{"compound": "CdTiTeO6", "space_group": "P312, #149", "method": "hybrid DFT (HSE06)", "volume [Å³/atom]": 12}
{"compound": "Lu2ScNiC4", "space_group": "Immm, #71", "method": "DFT (r2SCAN)", "density [g/cm³]": 8.65, "energy above competing phases [meV/atom]": 64, "cohesive energy [eV/atom]": 6.41, "states at Fermi level [per eV per atom]": 0.25}
{"compound": "Zn3W2O9", "space_group": "P2_1/m, #11", "method": "hybrid DFT (HSE06)", "formation energy [eV/atom]": -1.9}
{"compound": "Pd8Sn2As", "space_group": "P4/mmm, #123", "method": "DFT (LDA)", "shear modulus [GPa]": 58, "Young's modulus [GPa]": 158}
{"compound": "Pd7Se2", "space_group": "P21/c", "method": "DFT (r2SCAN)", "volume [Å³/atom]": 16, "experimental value": "volume = 15.46 Å³/atom (diffraction)"}
{"compound": "Ti7RuS24", "space_group": "P1, #1", "method": "r2SCAN+rVV10", "largest atomic moment [μB]": 0.95, "magnetisation [T]": 0.04}
{"compound": "Ca3SnSe4", "space_group": "P4/mmm, #123", "method": "DFT (r2SCAN)", "density [g/cm³]": 4.34, "energy above competing phases [meV/atom]": 21, "cohesive energy [eV/atom]": 4.29}
{"compound": "(001) Zr6GaC4 surface", "space_group": "Cmcm, #63", "method": "the study of adsorption in BEEF-vdW (on RPBE's structures)", "spread of the adsorption energy of H over BEEF-vdW's ensemble [eV]": 0.11}